{"formula": "Ag3 Ba2 Bi4 Pd1", "sg": "P-4m2", "xc": "r²SCAN+rVV10", "mean atomic volume [Å³/atom]": 28.1}
{"formula": "Co2 Ge4 O12 Zr1", "sg": "P4/nbm", "xc": "r²SCAN+U", "mean atomic volume [Å³/atom]": 11.6}
{"formula": "Ag6 Au3 Pd2", "sg": "P-1", "xc": "r2SCAN", "mean atomic volume [Å³/atom]": 16.8}
{"formula": "As5 Co5 V4", "sg": "I-4", "xc": "r2SCAN", "mean atomic volume [Å³/atom]": 14.3}
{"formula": "Ca6 Mn7 O24 Sr2 Ti1", "sg": "P1", "xc": "r²SCAN+U", "mean atomic volume [Å³/atom]": 10.6}
{"formula": "Cu1 Rh2 Sn1", "sg": "P4/mmm", "xc": "r2SCAN", "mean atomic volume [Å³/atom]": 14.7, "expt.": "Cu1 Rh2 Sn1 (Fm-3m): volume 14.51 Å³/atom (diffraction)"}
{"formula": "Co14 Fe1 Ir1", "sg": "Amm2", "xc": "r2SCAN", "mean atomic volume [Å³/atom]": 11.1}
{"formula": "Cu1 Fe1 O6 Pb2 Sr2", "sg": "Pmc2_1", "xc": "r²SCAN+U", "mean atomic volume [Å³/atom]": 15.6, "expt.": "volume 15.34 Å³/atom (diffraction)"}
{"formula": "SrCa2AlO", "sg": "P4/mmm", "xc": "r2SCAN", "mean atomic volume [Å³/atom]": 24.2}
{"formula": "Ga1 Ge1 Pt4", "sg": "P4/mmm", "xc": "r2SCAN", "mean atomic volume [Å³/atom]": 16.4}
{"formula": "O1 Sn1 Ti3", "sg": "Pm-3m", "xc": "r2SCAN", "mean atomic volume [Å³/atom]": 14.9}
{"formula": "Cu1 Ga2", "sg": "I4/mcm", "xc": "r2SCAN", "mean atomic volume [Å³/atom]": 14.9, "expt.": "Cu1 Ga2 (P4/mmm): volume 15.59 Å³/atom (diffraction)"}
{"formula": "Cl6 Co1 In1 K1", "sg": "C2", "xc": "r²SCAN+U+rVV10", "mean atomic volume [Å³/atom]": 26.9}
{"formula": "Cu1 Ga1 Mn1 Zn1", "sg": "F-43m", "xc": "r2SCAN", "mean atomic volume [Å³/atom]": 13.5}
{"formula": "Fe2RhPt", "sg": "P4/mmm", "xc": "r2SCAN", "mean atomic volume [Å³/atom]": 13.5}
{"formula": "O5 P1 V1", "sg": "C2/c", "xc": "r2SCAN", "mean atomic volume [Å³/atom]": 11.2, "expt.": "O5 P1 V1 (Pnma): volume 11.87 Å³/atom (diffraction)"}
{"formula": "Co1 Ir3 Na4 S8", "sg": "R-3m", "xc": "r2SCAN", "mean atomic volume [Å³/atom]": 17.4}
{"formula": "Au1 Fr1 S3 Si1", "sg": "C2/m", "xc": "r²SCAN+rVV10", "mean atomic volume [Å³/atom]": 28.6}
{"formula": "F11 O1 V3", "sg": "P-1", "xc": "r²SCAN+U+rVV10", "mean atomic volume [Å³/atom]": 12.1}
{"formula": "Al1 Au4 Ga2 Sr1", "sg": "R-3m", "xc": "r2SCAN", "mean atomic volume [Å³/atom]": 20.2}
{"formula": "Ag1 Cl1 Se1", "sg": "C2/m", "xc": "r²SCAN+rVV10", "mean atomic volume [Å³/atom]": 23.2}
{"formula": "O4 Rb1 Sr1 Ta1", "sg": "P2_1/m", "xc": "r2SCAN", "mean atomic volume [Å³/atom]": 21.3}
{"formula": "Au1 Mn1 S2", "sg": "R-3m", "xc": "r2SCAN", "mean atomic volume [Å³/atom]": 20.1}
{"formula": "MgIn", "sg": "R-3m", "xc": "r2SCAN", "mean atomic volume [Å³/atom]": 23.3, "expt.": "MgIn (P4/mmm): volume 23.03 Å³/atom (diffraction)"}
{"formula": "Au1 Cs1 Se2", "sg": "P4/mbm", "xc": "r²SCAN+rVV10", "mean atomic volume [Å³/atom]": 31.6}
{"formula": "Na3 S6 Ti1 U2", "sg": "C2/m", "xc": "r2SCAN", "mean atomic volume [Å³/atom]": 21.9}
{"formula": "Ca1 F4 Mg1", "sg": "C2/c", "xc": "r2SCAN", "mean atomic volume [Å³/atom]": 12.2}
{"formula": "GaSCl", "sg": "Pmn21", "xc": "r²SCAN+rVV10", "mean atomic volume [Å³/atom]": 23.4}
{"formula": "La1 Se3 Sr2", "sg": "P-3m1", "xc": "r²SCAN+rVV10", "mean atomic volume [Å³/atom]": 29.4}
{"formula": "Mg6 Mn1 Ni1 O8", "sg": "P4/mmm", "xc": "r²SCAN+U", "mean atomic volume [Å³/atom]": 9.5}
{"formula": "Cu1 In1 Zr1", "sg": "P-62m", "xc": "r2SCAN", "mean atomic volume [Å³/atom]": 18.4}
{"formula": "Ge2 Mg1 Sm2", "sg": "P4/mbm", "xc": "r2SCAN", "mean atomic volume [Å³/atom]": 23.5}